DFT results

r²SCAN gives K2O7S2 (space group Imm2) a volume per atom of 16 Å³/atom. In experiments on K2O7S2 (C2/c), the volume is 14.95 Å³/atom (diffraction).
r2SCAN+rVV10 predicts that Bi2BrO4Tl (space group P4/mmm) has a mass density of 9.26 g cm⁻³ and a cohesive energy of the solid of 3.74 eV/atom.
r²SCAN gives PdF4 (space group P41212) a volume per atom of 13 Å³/atom. As measured, PdF4 (Fdd2) has a volume of 12.57 Å³/atom (diffraction).
r2SCAN+U predicts that F4MnOSr (space group P21) has a volume per atom of 13 Å³/atom.
r²SCAN predicts that Al3Mg5Y4 (space group P-6m2) has a net magnetization of 0.0 μ_B/atom.
the learned potential PET-MAD gives AgBi2K5 (space group P63/mmc) a relative energy of the lowest competing CSP structure (this crystal = 0) of -9 meV per atom.
r2SCAN+U gives O15V7 (space group P1) (remark: the magnetic order is undecided) a maximum local moment m_max of 1.41 μ_B, a magnetization of 0.00 T and an energy by which FM order is favored over the best competing order of -4 meV per magnetic atom.
r2SCAN+rVV10 predicts that BaCoNO (space group P31) has a mass density of 5.77 g cm⁻³, a ΔE vs. competing phases of 183 meV per atom and a cohesive energy of the solid of 4.96 eV/atom.
r2SCAN+rVV10 predicts that ThMnPN (space group P4/nmm) has a calculated minimum vertical gap between the valence and conduction bands of 0.98 eV.
r²SCAN predicts that GeO3Zn (space group Pnma) has a calculated electronic band gap of 2.8 eV.
r²SCAN predicts that O4RhSb (space group Cmmm) has a heat of formation of -1.3 eV/atom.
PBE predicts that LaNiZn (space group P-62m) has a net magnetization of 0.0 μ_B/atom.